Simulation summary

- rhombohedral ordered Ge0.3Si0.7 (R3m, no. 160), ε_biax = -0.75% in the (0001) plane: DFT (PBEsol) (remark: without LO-TO splitting) highest Γ-point phonon frequency 497 cm⁻¹; vs measured: Ge0.3Si0.7 (alloy, Fd-3m): highest zone-centre phonon = 499 cm⁻¹ (film, Raman)
- trigonal InMnGaF6 (P312, no. 149), ε_biax = +1.5% in the (0001) plane: r²SCAN+rVV10 volume 16.2 A^3/atom
- hexagonal TiAuAl (P63/mmc, no. 194): DFT (r2SCAN) lattice parameter a 4.418 Å, c lattice constant 5.756 Å, ρ 9.279 g cm⁻³, average nearest-neighbour interatomic distance 2.660 Å; vs measured: a = 4.41 Å (diffraction)
- trigonal RbCdInF6 (P312, no. 149): hybrid DFT (HSE06) computed band gap 6.48 eV
- Be2Zn3S2Se3 (R3m): DFT (PBEsol) volume 18.9 A^3/atom
- trigonal MgCd5S2Te4 (P3m1, no. 156): HISS bulk elastic modulus 47 GPa
- K5AuO2Te (P4/mmm): DFT (r2SCAN) min. optical phonon freq. at Γ (imag. as negative) 61.31 cm⁻¹, average lattice thermal conductivity at room temperature 1.686 W m⁻¹ K⁻¹, in-plane (⊥ c) lattice thermal conductivity at room temperature 1.626 W m⁻¹ K⁻¹, κ_L along the c axis at room temperature 1.806 W m⁻¹ K⁻¹, mean phonon thermal conductivity κ_ph at room temperature, excluding phonon-isotope scattering 1.695 W m⁻¹ K⁻¹
- beta-SiC, strained +0.75% in shear between [110] and [001]: r²SCAN+D4 energy difference ΔE with respect to the unstrained lattice 0.476 meV atom⁻¹, τ 1.979 GPa
- trigonal BaZnOS (P3m1, no. 156): hybrid DFT (HSE06) computed band gap 3.54 eV; vs measured: BaZnOS (orthorhombic): band gap = 3.9 eV
- ScZn2Ga (P4/mmm): TPSS computed band gap 0.00 eV
- hexagonal Rh3Cd (P63/mmc, no. 194): DFT (LDA) (remark: doubtful) electronic density of states near the Fermi level (within about 0.2 eV) 1.412 states/eV per atom
- tetragonal CaAuCd3 (I4mm, no. 107): PET-OMat-S (machine-learned potential) formation energy per atom -0.36 eV/atom
- tetragonal Ti2ReB2 (P4/mbm, no. 127): DFT (PBEsol) phonon-induced electrical resistivity parallel to the basal plane at room temperature 16.75 micro-ohm cm, phonon-limited resistivity along the c axis at room temperature 5.322 micro-ohm cm, electron-phonon coupling parameter 0.179, conduction-electron mean free path at room temperature 20.88 nm
- rhombohedral SiP (R-3m, no. 166), P = 1.5 GPa: HSE06+D3(BJ) volume 18.5 A^3/atom; vs measured: SiP (Cmc21) at ambient pressure: volume = 20.64 Å³/atom (293 K, diffraction)
- triclinic In2GaAlSb2As2 (P1, no. 1): DFT (PBEsol) polycrystalline P-wave velocity 4.186 km/s, transverse acoustic velocity v_T in polycrystalline form 2.327 km/s, Debye temperature from elastic constants 253.3 K
- orthorhombic Cr2Ni3Pt3 (Fmmm, no. 69): hybrid DFT (HSE06) (remark: doubtful: the cell isn't fully relaxed) formation energy per atom -0.31 eV/atom
- Ti2Pt2Ni2InAl (P-4m2): r²SCAN+rVV10 volume 14.5 A^3/atom
- tetragonal MgZnSi2P4 (I-4, no. 82): HLE16 computed band gap 2.45 eV
- Ag2ThBr6 (P-31m): BEEF-vdW computed band gap 2.90 eV
- monoclinic CsAuO2 (C2/m, no. 12): SevenNet-0+D3(BJ) (machine-learned potential) volume 21.2 A^3/atom
- cubic TiNiCuAl (F-43m, no. 216), ε_biax = -1% in the (001) plane: SCAN+rVV10 electronic density of states near the Fermi level (within about 0.2 eV) 0.475 states/eV per atom, ⟨v_F⟩ 3.417 10⁵ m/s, energy difference ΔE with respect to the unstrained lattice 1.512 meV atom⁻¹, mean biaxial stress (tension positive) -1.790 GPa
- orthorhombic GeSi3C3Sn (Amm2, no. 38): BEEF-vdW formation energy per atom 0.26 eV/atom
- trigonal BaCaAg2As2 (P-3m1, no. 164), ε_biax = -2% in the (11-20) plane: r²SCAN+SOC computed band gap 0.15 eV
- LaAlTa2O8 (Cmmm): RS-DDH computed lowest direct band-gap energy E_dir 4.608 eV